Compound  Symmetry  Theory  Remark  Result  observed
Fe2SrAs2  I4/mmm  RPBE  -  spin moment of iron 2.22 μB  ordered moment 1.01 μB (for Fe, in the slightly orthorhombic phase below 205 K, at 1.5 K, by neutron diffraction, on a powder)
filled skutterudite Fe4LaSb12  -  MS2  -  spin moment of iron 0.55 μB  -
FeKO2  Pbca  optB86b-vdW  -  spin moment of iron 3.17 μB  ordered moment 3.91 μB (for Fe, neutron powder diffraction)
orthorhombic LuFeO3  Pnma  vdW-DF-cx  -  spin moment of iron 3.48 μB  LuFeO3 (P63cm): ordered moment 2.84 μB (for Fe, at 6 K, by neutron diffraction, on a bulk sol-gel sample)
marcasite-type FeSe2  -  DFT-r2SCAN  -  spin moment of iron 0.00 μB  -
Fe2As  P4/nmm  DFT (LDA)  -  spin moment of iron 1.73 μB  ordered moment 2.05 μB (for Fe, 290 K, Fe II site)
L12 Pd3Fe  -  HSEsol  -  spin moment of iron 3.81 μB; spin moment of palladium 0.36 μB  ordered moment 3.1 μB (Cu3Au type, for Fe, atomically ordered, neutron diffraction), ordered moment 0.34 μB (Cu3Au type, for Pd)
FeOCl  Pmmn  r²SCAN+rVV10  -  spin moment of iron 3.73 μB  -
Fe2GeO4  Fd-3m  revPBE  -  spin moment of iron 3.43 μB  ordered moment 4.05 μB (for Fe, the largest amplitude of a modulated moment, at 1.8 K, by neutron diffraction, on a powder)
schreibersite (Fe3P)  -  vdW-DF2  -  spin moment of iron 2.30 μB  ordered moment 2.12 μB (for Fe, neutron diffraction)
PrFe4P12  Im-3  DFT-PBEsol  4f moments left out  spin moment of iron 0.00 μB  -
Fe3Al  Fm-3m  LAK  -  spin moment of iron 2.96 μB  ordered moment 2.18 μB (for Fe, the larger of two Fe sites' moments)
FeI2  P-3m1  RPBE  -  spin moment of iron 3.45 μB  ordered moment 3.7 μB (for Fe)
wolframite-type WFeO4  -  revTPSS  -  spin moment of iron 3.28 μB  ordered moment 4.75 μB (for Fe, at 30 K, by neutron diffraction, on a powder)
FeCuS2  I-42d  r²SCANh  -  spin moment of iron 3.59 μB  ordered moment 3.85 μB (chalcopyrite, tetragonal, for Fe, powder neutron diffraction)
Tb3Fe5O12  Ia-3d  AM05  4f moments left out  spin moment of iron 3.44 μB  -
orthorhombic LaFeO3  Pnma  optB88-vdW  -  spin moment of iron 2.56 μB  ordered moment 4.6 μB (for Fe)
inverse Heusler CoFe2Si  F-43m  DFT-r2SCAN  -  spin moment of iron 2.81 μB; spin moment of cobalt 1.20 μB  -
GaMnFe2  Fm-3m  HSEsol  -  spin moment of iron 3.05 μB; spin moment of manganese 3.96 μB  -
filled skutterudite Fe4CaSb12  -  BEEF-vdW  -  spin moment of iron 0.69 μB  -
tetragonal FeTe  -  AM05  -  spin moment of iron 1.65 μB  ordered moment 2.3 μB (for Fe, approximate)
hematite (Fe2O3)  -  r²SCAN+U  -  spin moment of iron 3.89 μB  ordered moment 4.9 μB (hematite, for Fe, bulk)
ε-FeSi  -  DFT-PBE  -  spin moment of iron 0.00 μB  -
lawrencite (FeCl2)  -  rev-vdW-DF2  -  spin moment of iron 3.46 μB  ordered moment 4.4 μB (hexagonal, for Fe, neutron diffraction)